Simulation summary

[r²SCAN+SOC] Al₄GaPSb₄ (space group No. 160), under biaxial strain of +3% in the (0001) plane: energy relative to the unstrained cell = 19.03 meV/atom, mean in-plane stress, positive in tension = 3.530 GPa
[PET-OMAD-S (machine-learned potential)] CsH₄N₂Na (space group No. 6): formation energy = -0.4 eV/atom
[rev-vdW-DF2] Al₂SSe₂ (space group No. 109): lowest optical phonon at the zone centre (negative if imaginary) = 59.29 cm⁻¹, mean lattice thermal conductivity at 300 K = 2.994 W/(m K), lattice thermal conductivity across the c axis at 300 K = 3.134 W/(m K), lattice thermal conductivity along the c axis at 300 K = 2.715 W/(m K), mean lattice thermal conductivity at 300 K with a single isotope of each element = 3.028 W/(m K)
[MACE-MPA-0 (machine-learned potential)] AsCdGaSe (space group No. 160): shear modulus (Hill average) = 19.79 GPa, Young's modulus (Hill average) = 52.30 GPa, elastic constant C11 = 77.63 GPa, elastic constant C12 = 33.10 GPa, elastic constant C13 = 30.35 GPa, elastic constant C33 = 98.46 GPa
[PBEsol] CdHg₂MgS₄ (space group No. 121): volume = 24 Å³/atom
[HSE06] KAuS2 (space group Pmmm): calculated smallest direct gap = 1.907 eV
[Tersoff (force field)] GeSi₂ (space group No. 74), biaxially strained by -3% in the (001) plane, cell otherwise fixed: energy relative to the unstrained cell = 25.76 meV/atom, mean in-plane stress, positive in tension = -7.025 GPa
[OFR2] L12 Ni3Fe (space group Pm-3m): magnetic moment = 1.2 μB/atom [experiment: saturation moment per atom = 1.22 μB (single crystal, 300 K, atomically ordered, volume magnetization)]
[vdW-DF2] C₆Ta₂TiV₃ (space group No. 99): density of states within about 0.4 eV of the Fermi level = 0.502 states/eV per atom
[sX-LDA] thallium hexafluoroantimonate (space group No. 12), under biaxial strain of -1% in the (001) plane: calculated band gap = 4.8 eV
[PBEsol] Sr3SiO (space group Imma): volume = 25 Å³/atom [experiment: Sr3SiO (Pnma): volume = 25.54 Å³/atom (diffraction)]
[PBEsol+DMFT] Nb₂Ta₃W (space group No. 65): largest lasting moment of a d shell in the paramagnet = 0.129 μB, largest instantaneous moment of a d shell = 1.734 μB, mass enhancement of the quasiparticles = 1.049
[r²SCAN] Ag₃AuLa (space group No. 44): density of states within about 0.4 eV of the Fermi level = 0.406 states/eV per atom, highest zone-centre vibration of the computed cell = 190.3 cm⁻¹
[rev-vdW-DF2] Te₂Y (space group No. 129) (remark: doubtful): density of states within about 0.4 eV of the Fermi level = 0.186 states/eV per atom
[r²SCAN] AsBrZn₂ (space group No. 122): density = 4.756 g/cm³, mean distance to the nearest neighbour = 2.453 Å, lattice constant a = 5.800 Å, lattice constant c = 11.86 Å, mean distance from the As site to its 4 nearest neighbours = 2.361 Å
[r²SCAN] Ga3AlP2Sb2 (space group R3m) (remark: without LO-TO splitting): highest zone-center phonon = 431 cm-1
[HSE06] Br₄ClIn₃Na₂ (space group No. 12): calculated band gap = 2.4 eV
[r²SCAN] LiNbO3-type ZnSnO3 (space group R3c), +1.5% uniaxial strain along [0001] (remark: without LO-TO splitting): highest zone-center phonon = 694 cm-1
[MS2] FrRb2Ag3P2 (space group R-3m): volume = 29 Å³/atom
[HSE06+D3(BJ)] Hf₃S₂Se₂Te₂ (space group No. 156): volume = 24 Å³/atom
[optPBE-vdW] BiNaO₆Sc₂ (space group No. 146): shear modulus (Hill average) = 55.25 GPa, Young's modulus (Hill average) = 142.8 GPa, elastic constant C11 = 204.5 GPa, elastic constant C12 = 94.58 GPa, elastic constant C13 = 67.55 GPa
[HSEsol] AsCl₄FFr₂O (space group No. 107): calculated band gap = 3.4 eV
[PBE0+SOC] Al3B2P5 (space group R3m): calculated smallest direct gap = 2.877 eV
[WC] Ba₂HfSe₄ (space group No. 139) (remark: doubtful: it includes the strain energy of another functional's geometry): formation energy = -1.8 eV/atom